Simulation summary

crystal, space group, case, functional, remark, result, experiment
PdCo3B2, Fmm2, FM, PBE, -, electronic density of states near the Fermi level (within about 0.4 eV) 1.038 states/eV per atom; spin polarization near the Fermi level -52.03 %; highest spin magnetic moment among all atomic sites 1.011 μ_B, -
Sn3Pb2BaO9, P4/mmm, ε_biax = +1% in the (001) plane, MACE-MPA-0 (machine-learned potential), -, V/N 14.4 Å3/atom, -
SiSn, C2/c, -, PET-OMAD-S (machine-learned potential), -, V/N 24.2 Å3/atom, -
GeSi5C6, P3m1, -, PBEsol, -, V/N 10.6 Å3/atom, -
As2Sb2S3Se3, R3m, at p = 1 GPa, PBE+D3(BJ), -, a-axis length 3.802 angstrom; lattice parameter c 53.68 angstrom; ρ 5.384 g/cm^3; avg. NN distance rNN 2.651 angstrom; avg. NN distance at the As site (6 neighbors) 2.684 angstrom, -
SnSi2, I4/mmm, ε_biax = -2.25% in the (110) plane, PBEsol, -, electronic density of states near the Fermi level (within about 0.2 eV) 0.453 states/eV per atom; mean Fermi speed 12.96 10⁵ m/s; average in-plane stress (σxx + σyy)/2 (tensile > 0) -3.878 GPa, -
Ca2P, R-3m, -, PBE+D3(BJ), without LO-TO splitting, highest Γ-point phonon frequency 260 cm^-1, -
Mg2SiO4, I4/mmm, at p = 2.5 GPa, PBE, -, calculated energy gap 3.66 eV, "Mg2SiO4 (forsterite, Pnma) at ambient pressure: band gap 8.7 eV (300 K, normal-incidence specular reflectance)"
TaP, I41md, -, PBEsol, -, "GH 123.3 GPa; VRH Young's modulus 311.7 GPa; energy relative to the WC-type phase -4.30 meV atom⁻¹; Poisson's ratio (Voigt–Reuss–Hill average) 0.264; polycrystalline longitudinal sound velocity 5.813 km s⁻¹; speed of sound (shear waves, polycrystal) 3.293 km s⁻¹", -
La2AgAl, P4/mmm, at 6 GPa, LDA, "doubtful: the average over energy may be far from the value at the Fermi level itself, and can even change the other way", electronic density of states near the Fermi level (within about 0.2 eV) 0.857 states/eV per atom, -
FeV4SiC2, I4/mcm, -, PBE, -, total magnetic moment per atom 0.28 μB/atom, -
WSSe, P-3m1, -, GW (G0W0@PBE), doubtful, calculated energy gap 1.09 eV, "WSSe (P3m1): optical gap 1.89 eV (film, 1 layer, 4 K, reflectance contrast and photoluminescence)"
AgO4I, I-42m, ε_biax = -2% in the (001) plane, vdW-DF, -, energy relative to the unstrained structure 2.709 meV atom⁻¹; average in-plane stress (σxx + σyy)/2 (tensile > 0) -1.305 GPa, -
Al3YLa2O9, P4/mmm, ε_biax = +1.5% in the (001) plane, r2SCAN, -, conduction-band effective mass 0.54 m₀, -
ZrHf3Se8, P-42m, -, AM05, doubtful, harmonic average of the effective mass of holes over crystal directions 0.685 m₀, -
AlYN2, R-3m, -, LDA, doubtful: it includes the strain energy of another functional's geometry, heat of formation -1.65 eV/atom, -
rock-salt ZrN, Fm-3m, +2.4% biaxial strain in the (001) plane, PBEsol+SOC, -, electronic density of states near the Fermi level (within about 0.2 eV) 0.347 states/eV per atom; mean Fermi speed 9.656 10⁵ m/s, -
CsInClBr, P4mm, -, MACE-MPA-0 (machine-learned potential), -, lowest optical phonon frequency at Γ (imaginary shown as negative) -46.00 cm^-1, -
Re4Se3Te5, Pm, -, PBE, doubtful: it includes the strain energy of another functional's geometry, heat of formation -0.01 eV/atom, -
cubic Laves phase Co2Sc, -, -, PBE, -, electronic density of states near the Fermi level (within about 0.2 eV) 1.119 states/eV per atom; spin polarization near the Fermi level -48.15 %; highest spin magnetic moment among all atomic sites 1.090 μ_B, -
AuCu3-type Pd3La, -, -, r2SCAN, without LO-TO splitting, highest Γ-point phonon frequency 151 cm^-1, -
K2CaC2O6, R-3m, "-1.5% biaxial strain in the (0001) plane, other dimensions held", HSE06@PBE, -, calculated energy gap 6.27 eV, -
2H-SiC, P63mc, started as wurtzite, PBE, -, "calculated direct gap Eg,dir 3.942 eV", "SiC (3C, F-43m): smallest direct gap 6.0 eV (298 K)"
GaY5N6, P-6m2, -, PBEsol, -, lowest optical phonon frequency at Γ (imaginary shown as negative) 13.37 cm^-1, -
PdIrGeSi, Pmn21, -, PET-OMat-S (machine-learned potential), -, B0 167 GPa, -
B2 CoTi, Pm-3m, -, PBE, -, heat of formation -0.40 eV/atom, "formation enthalpy -82.6 kJ/mol (298 K, direct synthesis calorimetry)"
SnPbCu2S5, P3m1, -, rev-vdW-DF2, -, V/N 19.5 Å3/atom, -
rhombohedral Sb, R-3m, "-2.25% biaxial strain in the (10-10) plane, other dimensions held", r2SCAN, "doubtful: the k-mesh, or the interpolation on it, may be too coarse", electronic density of states near the Fermi level (within about 0.2 eV) 0.108 states/eV per atom, -
NbHfS4, -, "freestanding sheet, +1.2% uniaxial strain along the shortest lattice vector", PBEsol, -, a-axis length 3.476 angstrom; b lattice parameter 5.974 angstrom; avg. NN distance rNN 2.480 angstrom; out-of-plane distance between the outermost atoms 3.000 angstrom; distance from sulfur to the closest atom in its first coordination shell 2.466 angstrom; distance from sulfur to the furthest atom in its first coordination sphere 2.517 angstrom, -
HgCdTe2, R3m, -, PET-OMat-S (machine-learned potential), -, V/N 36.7 Å3/atom, -
RuW, P-6m2, -, PBEsol, -, Debye temperature (elastic) 389.7 K, -
CoRuSi4, R-3m, -, PET-OMat-S (machine-learned potential), -, "c44 67.82 GPa; Poisson's ratio (Voigt–Reuss–Hill average) 0.371; polycrystalline longitudinal sound velocity 6.378 km s⁻¹; speed of sound (shear waves, polycrystal) 2.886 km s⁻¹; Debye temperature (elastic) 401.5 K", -